Calculated properties

Within DFT (r2SCAN), CaAsPO6 (P-6c2) is found to have a G-modulus of 76 GPa and an elastic modulus (E) of 194 GPa.
Within r2SCAN+rVV10, Ca3Al4 (Immm) is found to have a cell volume per atom of 25.1 Å^3/atom.
Ba3AlO4 (I4/mcm) was studied in DFT (r2SCAN), where its G-modulus equals 40 GPa and its elastic modulus (E) equals 102 GPa.
Within DFT-PBEsol, K3Mn2O8 (R-3m) (remark: the magnetic order is undecided) is found to have a maximum magnetic moment on an individual atom of 0.34 Bohr magnetons, a saturation magnetisation μ_0M_s of 0.06 T, an absolute DOS spin polarization at EF of 100 % and an energy of the lowest non-ferromagnetic order relative to the ferromagnetic state of 4 meV per magnetic atom.
Fe2O3 (Imm2) was studied in r2SCAN+U, where its cell volume per atom equals 16.2 Å^3/atom. Measurements on Fe2O3 (R-3c) find a volume of 10.09 Å³/atom (diffraction).
Within r2SCAN+rVV10, the (0001) surface of Li17Mg5Pd7Ge7Te4 (R3m) is found to have a surface energy γ of 0.37 J/m^2.
Within DFT-PBEsol, LiNiGe (P4/nmm) is found to have a mass per unit volume of 5.18 g/cc, an energy above the convex hull of competing phases of 61 meV per atom and a density of states at the Fermi level of 0.44 per eV per atom.
LiNiO2 (C2/m) was studied in hybrid DFT (HSE06), where its total magnetic moment per atom equals 0.00 Bohr magnetons per atom.
A (1 0 1)-oriented surface of (C2H6)(CH4)(HCl)2(PBrF2) (P1) was studied in r2SCAN+rVV10 (remark: perhaps lowered by a distortion), where its surface energy γ equals 0.09 J/m^2.
BaAg9 (Cmmm) was studied in r2SCAN+rVV10, where its total magnetic moment per atom equals 0.00 Bohr magnetons per atom.
EuTa2WS6 (Amm2) (temperature: 300) was studied in hybrid DFT (HSE06), where its HSE06-BTE ratio of four-phonon to total scattering for heat-conducting modes at room temperature equals 7.1 % and its Λ50 at room temperature (phonon BTE, HSE06) equals 43.5 nm.
HfZrCl8 (C2) was studied in DFT (r2SCAN), where its total magnetic moment per atom equals 0.00 Bohr magnetons per atom.
Within DFT (r2SCAN), Hf3Ti2NbN6 (C2/m) is found to have a G-modulus of 174 GPa and an elastic modulus (E) of 432 GPa.
Within r2SCAN, for the best-conducting or the mean polarisation, Sr4MgPd (F-43m) (wavelength: 633, thickness: 10) is found to have a first plasmon energy Ep (best-conducting or mean polarisation) of 6.86 eV.
Within r2SCAN+rVV10, a (0 1 0)-oriented surface of LiGa6Si (Cmce) is found to have a surface energy γ of 0.86 J/m^2.
CsAlTe2 (C2/c) (temperature: 300) was studied in Boltzmann equation in r2SCAN, where its direction-averaged lattice contribution to the thermal conductivity at room temperature from Boltzmann transport theory at the r2SCAN level equals 0.44 W/m·K, its smallest principal value of the lattice thermal conductivity tensor at room temperature from the Boltzmann transport equation with r²SCAN equals 0.25 W/m·K, its anisotropy factor κ_lat(max)/κ_lat(min) at room temperature from the BTE with the r2SCAN meta-GGA equals 2.20, its r2SCAN average phonon linewidth-to-frequency ratio at room temperature equals 3.5 % and its relative coherence contribution to the lattice thermal conductivity at room temperature (r2SCAN) equals 26 %.